First-principles data

When NbAs2 (C2/m) is measured, the volume is 18.01 Å³/atom (295 K, diffraction). PET-OMat-S (machine-learned potential) gives NbAs2 (C2/m) (started as C2/m) an average volume per atom of 18.6 Å³/atom.
DFT-PBEsol gives AgBaBi (P-6m2, #187) a crystallographic density Dx of 7.691 g/cm^3, a mean nearest-neighbour distance of 3.105 Å, a lattice parameter along the a axis of 4.873 Å, a cell length c of 4.768 Å and an average of the 3 shortest interatomic distances from the Ag site of 2.813 Å.
Experimentally, SrZrO3 (Pnma) has a volume of 13.79 Å³/atom (diffraction). BLYP gives cubic strontium zirconium trioxide (Pm-3m, #221) an average volume per atom of 14.9 Å³/atom.
In the lab, unstrained BaCl2 (Fm-3m) shows a volume of 32.95 Å³/atom (diffraction). CHGNet 0.3.0 (machine-learned potential) predicts that BaCl2 (P-62m) (-1% uniaxial strain along [0001]) has an average volume per atom of 30.3 Å³/atom.
DFT-PBEsol gives LiZnP (F-43m) (-0.5% uniaxial strain along [001]) a crystallographic density Dx of 3.792 g/cm^3, a mean nearest-neighbour distance of 2.449 Å, a minimum first-shell coordination distance d_min of Zn of 2.449 Å and a distance from Zn to its farthest first-shell neighbor of 2.449 Å.
DFT (LDA) gives GaAl2As2P (Cm, #8) (uniaxial strain ε = +1.2% along [100]) a calculated lowest direct bandgap of 1.312 eV.
HSE06@PBE gives HfSi2O6 (C222, #21) (uniaxially strained by +2% along [010], zero transverse strain) a calculated energy band gap of 6.54 eV.
SevenNet-0 (machine-learned potential) gives Nb3VO8 (P2/m, #10) a lowest zone-center optical phonon frequency (negative if imaginary) of 56.43 cm^-1.